Formula	Symmetry	Case	expt.	Functional	Remark	Result
beta-Lu2Si2O7	-	Cd_Lu, 1/6 substitution	-	BLYP	doubtful: it includes the strain energy of another functional's geometry	energy of substitution 8.31 eV
Mg2AgInS4	Cm	-	-	rVV10	doubtful: it includes the strain energy of another functional's geometry	E_form -1.03 eV atom⁻¹
HfTaCN	R-3m	(11-20) surface, 6.3 Å film	-	HSE06	-	electron work function 3.50 eV
orthorhombic VAu2	Cmcm	-	volume = 15.93 Å³/atom (diffraction)	PET-OMat-S (machine-learned potential)	doubtful	volume 16.7 Å3/atom
monoclinic BaZrWN4	P21/m	v_N^{0} (site 2 of 3), 28-atom simulation cell	-	r2SCAN	-	total spin magnetic moment of the cell 1 μ_B; highest spin moment of any atom 0.132 μ_B
In4Ga2P5As	Cm	neutral P vacancy (site 3 of 5), 36-atom cell, from the pure elements	-	r2SCAN	-	formation energy 2.56 eV
hexagonal Zr6Ga2Al(10-10) surface	P-62m	slab thickness = 19.5 Å	-	OFR2	-	calculated electronic band gap 0.00 eV
orthorhombic Pb2CdS3	Imm2	P_S (4-fold site), 1/15 substitution	-	PBEsol	-	energy of substitution 1.92 eV
tetragonal SrCaTe4(100) surface	P4/nbm	slab thickness = 13.7 Å	-	sX-LDA	-	electron affinity (EA) 3.99 eV
monoclinic Ru10CuRh5Pt4	Cm	middle pair	-	HSE06	doubtful: it includes the strain energy of another functional's geometry	pair interaction energy (negative = attractive) -0.020 eV
2H-TaS2	-	La_Ta, 1/8 substitution	-	r2SCAN+D3(BJ)	doubtful: the cells may differ in a second way, such as a distortion that only some of them made, so their differences needn't come from the stated change	DOS within ~0.4 eV of E_F 0.434 states/eV per atom
rhombohedral Ga3N2P	R3	v_N^{0} (site 2 of 2), relative to the pure elements, supercell of 24 atoms	-	HSE06	doubtful: it includes the strain energy of another functional's geometry	formation energy 2.30 eV
monoclinic HfSn3S7Se	Cm	v_Sn^{0} (next to 4 S and 2 Se), relative to the pure elements, supercell of 24 atoms	-	r2SCAN+D3(BJ)	-	formation energy 3.74 eV
Mg5Zn	Pmmm	Cd substituting for Zn, 1 in 12	-	HSE12s	-	DOS within ~0.4 eV of E_F 0.348 states/eV per atom
AlSiCN	P3m1	Sn substituting for Si, 1 in 18	-	HSE06	-	energy of substitution 3.37 eV
SrSc4Zn5	-	(110) film, about 7 Å thick (on the ordered crystal's own axes), with Na for the outermost Sr	-	PBEsol	-	average nearest-neighbour interatomic distance 2.826 Å; z_max − z_min of the atomic positions 5.835 Å; minimum distance d_min from a substitution site to any atom in the rest of the slab 3.310 Å